Calculated properties

Crystal & Space group & Case & Theory & Remark & Atomic volume [Å³ per atom] & experiment \\
\hline
lanthanum scandium selenide LaScSe$_3$ & Pnma & - & PBEsol & - & 24.9 & - \\
Ga$_2$PSb & R3m & biaxial ε$_∥$ = -2.4%, (0001) plane & MACE-MPA-0 (machine-learned potential) & - & 24.3 & - \\
NaLi$_2$Se$_2$S$_7$ & Imm2 & - & MACE-MPA-0 (machine-learned potential) & doubtful: it relaxed to a cell whose proportions differ from the given one's by over 8% & 25.0 & - \\
Ir3Ge & I4/mcm & - & PBEsol & - & 14.2 & - \\
lutetium scandium copper oxide LuScCu$_2$O$_4$ & P-3m1 & - & PBEsol & - & 13.4 & - \\
radium aluminum indium bromide RaAlInBr$_6$ & R3 & - & PET-MAD-S 1.6+D3(BJ) (machine-learned potential) & - & 37.3 & - \\
magnesium beryllium zinc selenide MgBe$_2$ZnSe$_4$ & P-42m & - & PET-OMat-S (machine-learned potential) & - & 21.1 & - \\
Y$_2$C electride & R-3m & - & HSE12s & - & 23.1 & volume 22.71 Å³/atom (diffraction) \\
MgZn$_3$STe$_3$ & Pmm2 & - & PBEsol & - & 26.7 & - \\
SrCa2Mg6Sb6 & P-31m & - & vdW-DF2 & - & 31.0 & - \\
Rh$_3$PtGa$_2$ intermetallic & P2/m & biaxial ε$_∥$ = +3%, (001) plane & MACE-MPA-0 (machine-learned potential) & - & 14.8 & - \\
In3Al4Sb7 & R3m & - & r2SCAN & - & 31.8 & - \\
BaSrAsI & R3m & biaxial ε$_∥$ = -0.8%, (11-20) plane & vdW-DF2 & - & 41.2 & - \\
vanadium gold copper carbide V$_4$AuCuC$_2$ & P-6m2 & - & r2SCAN & - & 11.8 & - \\
In$_4$SbP$_3$ & Cm & - & SevenNet-0 (machine-learned potential) & - & 28.8 & - \\
BaLaGa$_4$ intermetallic & P6/mmm & - & PET-OMat-S (machine-learned potential) & - & 26.8 & - \\
magnesium indium tin arsenide MgIn$_2$SnAs$_4$ & I-42m & at 1 gigapascals & SCAN+rVV10 & - & 27.2 & - \\
InSbO4 & I41/amd & - & r2SCAN & - & 13.5 & - \\
Pt$_6$MgAl intermetallic & Fm-3m & - & PBEsol & - & 14.7 & - \\
barium strontium silver antimonide BaSrAg$_2$Sb$_2$ & P-3m1 & - & PET-MAD-S 1.6+D3(BJ) (machine-learned potential) & - & 29.3 & - \\
CoNi3Mn4 & Im-3m & - & PBEsol & - & 11.7 & - \\
MgTi$_2$Ir$_3$ intermetallic & P4/mmm & - & BEEF-vdW & - & 15.4 & - \\
manganese silicide Mn$_5$Si & Cmmm & - & PBEsol & - & 10.6 & - \\
Sr$_2$GeO$_4$ & P2$_1$/m & at 4 gigapascals & r2SCAN & - & 14.8 & - \\